Simulation summary

PBEsol gives Zr6RuIn [R-3] a ΔEf of -0.23 eV per atom.

LDA predicts that LaGa2Ge2 [P-3m1] (remark: doubtful: it includes the strain energy of another functional's geometry) has a ΔEf of -0.42 eV per atom.

r2SCAN gives Ca2Au2AsSb [P3m1] (remark: doubtful: it includes the strain energy of another functional's geometry) a ΔEf of -0.93 eV per atom.

PBEsol gives Ca2WO5 [C2] a ΔEf of -2.79 eV per atom.

MACE-MPA-0+D3(BJ) (machine-learned potential) gives Zn3Ta2O8 [C2/c] a ΔEf of -2.36 eV per atom.

PET-OMat-S (machine-learned potential) predicts that Au5Ag6In3 [P3m1] has a ΔEf of 0.00 eV per atom.

PET-MAD-S 1.6 (machine-learned potential) predicts that RaAg2SnSe4 [I222] has a ΔEf of -0.85 eV per atom.

r2SCAN gives Mn3Co4Ga [I4/mmm] a ΔEf of -0.19 eV per atom.

PBEsol predicts that LaPd5Al2 [I4/mmm] has a ΔEf of -0.89 eV per atom.

PET-OMat-S+D3(BJ) (machine-learned potential) predicts that HfTiZrS3Se3 [R3] has a ΔEf of -1.42 eV per atom.

rSCAN gives BaPbCl4 [P4/mmm] (remark: doubtful: it includes the strain energy of another functional's geometry) a ΔEf of -2.13 eV per atom.

RPA@r2SCAN gives Mg2ZrTiO6 [R3] a ΔEf of -3.26 eV per atom.

BLYP gives Y2TeS [R3m] (remark: doubtful: it includes the strain energy of another functional's geometry) a ΔEf of -1.67 eV per atom.

HSE06 predicts that RuGa2 [Fddd] (remark: doubtful: it includes the strain energy of another functional's geometry) has a ΔEf of -0.56 eV per atom. As measured, RuGa2 (Fddd) has a formation enthalpy of -123 kJ/mol (powder, high-temperature direct synthesis calorimetry).

r2SCAN+rVV10 gives magnesium metagermanate [P21/m] (remark: doubtful: it includes the strain energy of another functional's geometry) a ΔEf of -2.38 eV per atom. Measurements on MgGeO3 (phase not stated) find a formation enthalpy of -1208.3 kJ/mol (298 K).

r2SCAN predicts that Co10InRh3Ni2 [Pm] has a ΔEf of 0.07 eV per atom.

HSE06 predicts that YGeS [P4/nmm] (remark: doubtful: it includes the strain energy of another functional's geometry) has a ΔEf of -1.49 eV per atom.

PET-OMAD-S (machine-learned potential) gives Rh3Zn2Sb [P-3m1] a ΔEf of -0.45 eV per atom.

SevenNet-0 (machine-learned potential) gives Sr2O5I [C2] a ΔEf of -1.80 eV per atom.

LAK gives Ca2Pd3Al4Ge [P-4m2] a ΔEf of -0.60 eV per atom.

HSE06 gives Mg2CoCu3O6 [Pm] (remark: doubtful: it includes the strain energy of another functional's geometry) a ΔEf of -1.48 eV per atom.

MACE-MPA-0+D3(BJ) (machine-learned potential) gives CdHgGeSiP4 [I-4] a ΔEf of -0.06 eV per atom.

r2SCAN predicts that Y2VO5 [C2/c] has a ΔEf of -3.42 eV per atom.

MACE-MPA-0 (machine-learned potential) gives ScIn2Ga3N6 [P3m1] a ΔEf of -0.47 eV per atom.